Computed values

formula; space group; theory; formation energy [eV/atom]; measured
MnInGaS4; #156; r2SCAN+U+rVV10; -0.8; -
lithium metahafnate; #71; r2SCAN; -3.0; Li2HfO3 (monoclinic, C2/c): formation enthalpy = -1774 kJ/mol (298 K)
Zn3AsTe2; #36; r2SCAN; -0.3; -
Li3Zr2Ir4Te12; #6; r2SCAN+rVV10; -0.7; -
strontium sulphate; #63; HSE06; -2.3; SrSO4 (celestite, Pnma): formation enthalpy = -345.3 kcal/mol, or -2.496 eV/atom (298 K)
Mg3BeAl4Si4C9; #63; LDA; -0.1; -
ScTi5N4; #12; r2SCAN; -1.7; -
ScV2Al20; #227; r2SCAN; -0.2; -
lanthanum orthotantalate; #13; HSE06; -3.4; -
Mn3O2(TeO3)2; #12; r2SCAN+U+rVV10; -1.6; -
IrSi2; P4/mbm; r2SCAN; -0.5; -
ScFeOs2Al2; #164; r2SCAN; -0.4; -
cadmium tin diarsenide; #55; r2SCAN+rVV10; -0.1; CdSnAs2 (I-42d): formation enthalpy = -60.7 kJ/mol, or -0.157 eV/atom
V4Si4SbAs3; #99; revTPSS; -0.5; -
alpha-argentic fluoride; -; r2SCAN+rVV10; -1.3; formation enthalpy = -360 kJ/mol (298 K)
HgTe2O5; #60; r2SCAN; -0.9; -
Bi3Sc2Al3O12; #230; r2SCAN; -2.7; -
LiMn2FeO6; #12; r2SCAN+U; -1.9; -
NaCaAlTeO6; #149; r2SCAN+rVV10; -2.3; -
lanthanum cobaltate; #62; HSE06; -2.4; LaCoO3 (R-3c): formation enthalpy = -1232 kJ/mol (powder, 298.15 K, acid solution calorimetry)
TiSb2O6(OH)2; #12; r2SCAN+rVV10; -1.8; -
NbNiPd2; #139; r2SCAN; -0.3; -
Zr6Sn3C4; #194; r2SCAN; -0.8; -
platinum digermanide; #64; r2SCAN; -0.3; -